Computed values

According to r²SCAN+SOC, ordered Ta0.25Nb1.75N in P3m1 has a V/N of 13.6 Å^3/atom.

According to PBEsol, beta-Y2NCl3 in C2/m (+2.4% uniaxial strain along [010]) has a V/N of 22.4 Å^3/atom. In the lab, unstrained Y2NCl3 (C2/m) shows a volume of 21.86 Å³/atom (diffraction).

At the rev-vdW-DF2 level, scandium thiophosphate in P-1 (under biaxial strain of -1.5% in the (001) plane) shows a V/N of 21.2 Å^3/atom.

According to PBEsol, PdCu2In2 in R-3m has a V/N of 15.9 Å^3/atom.

According to WC, MgO in Pm-3m (at 16 GPa) has a V/N of 8.4 Å^3/atom. As measured, MgO (Fm-3m) at ambient pressure has a volume of 9.35 Å³/atom (300 K, diffraction).

At the r²SCAN level, AuBe5-type UNi5 (under biaxial strain of +4.5% in the (111) plane) shows a V/N of 13.1 Å^3/atom.

According to SevenNet-0+D3(BJ) (machine-learned potential), ordered BiIn0.5Ga0.5CO in P3m1 has a V/N of 15.9 Å^3/atom.

At the MACE-MPA-0 (machine-learned potential) level, NbWCu2Al4 in C2 shows a V/N of 14.8 Å^3/atom.

At the r²SCAN level, WOS in P4/nmm shows a V/N of 14.4 Å^3/atom.

At the r²SCAN level, Sc3BiSe2 in Immm shows a V/N of 22.7 Å^3/atom.

According to rVV10, NbS2 in P63/mmc (started as P63/mmc) has a V/N of 19.7 Å^3/atom.

According to PBEsol, HfSc2Ga4 in Immm has a V/N of 17.8 Å^3/atom.